With r2SCAN+rVV10, we obtain for the (11-2) surface of Au2InTe3 [Cc, monoclinic] a surface energy per unit area of 0.41 J/m^2.
With r²SCAN, we obtain for NaNb3Te4O16 [P2_1/m, monoclinic] an E_form of -1.96 eV per atom.
With r²SCAN, we obtain for Cr5Se8 [C2/m] a largest atomic magnetic moment of 2.91 Bohr magnetons, a μ_0M_s of 0.55 T, a Fermi-level spin polarization magnitude of 96 % and an energy advantage of parallel spin alignment over the best alternative arrangement of 19 meV per magnetic atom.
As measured, MgZn3O4 (alloy, P63mc) has a band gap of 3.83 eV (film, optical absorption). With HSE06, we obtain for MgZn3O4 [P-43m] a theoretical minimum direct energy gap of 3.06 eV.
With r2SCAN+rVV10, we obtain for Na3RhF6 [Fm-3m, cubic] a net magnetic moment μ of 0.00 μB per atom.
With Boltzmann equation in r2SCAN+rVV10, we obtain for Ba2ZnAs2 [Ibam] a r2SCAN BTE coherent share of κ_lat at room temperature of 7.32 %, a ratio of κL in the most conductive direction to that in the least conductive at room temperature (Boltzmann transport, r²SCAN) of 1.56, a minimum over directions of the lattice thermal conductivity κl at room temperature from r2SCAN Boltzmann transport of 1.30 W/(m K), a mean relative phonon linewidth at room temperature (BTE, r2SCAN) of 2.39 % and an orientation-averaged phonon thermal conductivity at room temperature from r²SCAN Boltzmann transport calculations of 1.63 W/(m K).
Calculations on CaAl2P2 [P6_3/mmc, hexagonal] with self-consistent phonons (a learned potential corrected by r2SCAN, on DFT's structure as the potential relaxed it when warm) yield a vibrational free energy at room temperature from SCPH with an r2SCAN-corrected potential of 14.1 meV/atom, a SCPH atomic volume at room temperature using an r2SCAN-corrected potential of 21.55 A^3/atom and a SCPH anharmonicity parameter σ at room temperature with an interatomic potential corrected to the r2SCAN level of 0.188.
Calculations on Nd2Sb [I4/mmm] with r2SCAN+rVV10 yield an E_form of -1.04 eV per atom.
Calculations on the (321) surface of Y3Au3Sb4 [I-43d] with r²SCAN (remark: may be polar) yield a surface energy per unit area of 0.97 J/m^2.
With r2SCAN's bands fitted to HSE06's (with spin-orbit coupling), we obtain for Cu2MgSnTe4 [I-42m, tetragonal] (temperature: 900, bands: hse06, carriers: electrons, doping: 19) a band-gap energy of the bands employed, from HSE06 with spin-orbit coupling (SOC) of 0.75 eV.
With rev-vdW-DF2, we obtain for SrBiO2Br [Cmcm] a theoretical E_gap of 3.12 eV.
Calculations on CdZnTeSe [R3m] with r2SCAN+rVV10 yield a mass density of 5.65 g cm⁻³, a formation energy with respect to competing phases of 32 meV/atom and a crystal binding energy relative to isolated atoms of 2.70 eV per atom.
With r²SCAN, we obtain for Ti4O [Pmmm, orthorhombic] a V/N of 14.1 A^3/atom.
Calculations on B4C [Cm, monoclinic] with r2SCAN+rVV10 with independent particles and HSE06's gap, where absorption reaches 1 per μm (remark: by direct transitions alone, 0.68 eV above the indirect gap) yield a photon energy at which the absorption coefficient reaches 1 μm⁻¹ of 4.47 eV.
With r²SCAN, we obtain for MgTi3N4 [R-3m, rhombohedral] a reflectance contrast between polarisations at 633 nm of 39 points, an avg. imaginary dielectric constant from band-to-band transitions (800–2500 nm) of 19.9, an average 700–1350 nm optical absorption per particle volume for a small spherical nanoparticle in water of 14.2 μm² per μm³ and an average 400–700 nm optical absorption per particle volume for a small spherical nanoparticle in water of 18.8 μm² per μm³.
With r2SCANh, we obtain for Sc3GaO6 [R-3, rhombohedral] a theoretical minimum direct energy gap of 6.06 eV, a theoretical band gap including spin-orbit coupling of 5.95 eV, a mass density of 4.42 g cm⁻³ and a formation energy with respect to competing phases of 11 meV/atom.
Calculations on La2SiO5 [C2/c, monoclinic] with r2SCAN+rVV10 yield a net magnetic moment μ of 0.00 μB per atom.
With r²SCAN, we obtain for Li2Ni7Ga3 [Fmmm, orthorhombic] a mass density of 7.89 g cm⁻³, a formation energy with respect to competing phases of 6 meV/atom, a crystal binding energy relative to isolated atoms of 3.98 eV per atom and a N(EF) of 0.40 per eV per atom.
With r2SCAN, at 300 K with vibrations, we obtain for ordered TiSn0.125Si0.875 [P-1, triclinic] a V(300 K) from r2SCAN with phonon contributions of 15.58 A^3/atom.
Calculations on Al6WO12 [R-3, rhombohedral] with HSE06 yield a theoretical E_gap of 4.61 eV.
Calculations on the (010) surface of Cu3TaTe2Se2 [Cmm2, orthorhombic] with r²SCAN yield a surface energy per unit area of 0.57 J/m^2.
Calculations on KBa2O [Cmme] with r2SCAN+rVV10 yield a modulus of rigidity of 3 GPa and a Young's modulus E of 9 GPa.
With r²SCAN, we obtain for the (01-12) surface of Ti3Ta2C4 [P-3m1] an E_vac − EF of 3.92 eV.
With perturbation theory (r2SCAN), we obtain for Ga2SiSe [I-42d, tetragonal] a high-frequency dielectric constant used as input to AMSET of 11.0.
Experimentally, KTaO3 (Pm-3m) has a volume of 12.69 Å³/atom (298 K, diffraction). Calculations on KTaO3 [Pm-3m, cubic] with r2SCANh yield a V/N of 12.6 A^3/atom.
With r2SCAN+U, we obtain for MnCr3V4O16 [P2/m] a V/N of 11.6 A^3/atom.
Calculations on Eu2RhH6 [Fm-3m] with r²SCAN yield a net magnetic moment μ of 1.58 μB per atom.
Calculations on Y2B4C [Pbam] with r²SCAN yield a V/N of 11.5 A^3/atom.
Calculations on SrLa2Ga6 [P6/mmm, hexagonal] (spin-orbit: if heavy) with r2SCAN with the coupling to phonons yield a Sommerfeld constant from r2SCAN with any spin-orbit coupling correction included of 10.02 mJ/(mol K²).
With r²SCAN, we obtain for the (011) surface of LiTbO2 [Pnma, orthorhombic] a surface energy per unit area of 1.04 J/m^2.
With r²SCAN, we obtain for Er2CuSe [Cmcm, orthorhombic] a bulk modulus K of 83 GPa.
With r²SCAN, we obtain for Rb2K12Se7 [R-3, rhombohedral] a V/N of 38.6 A^3/atom.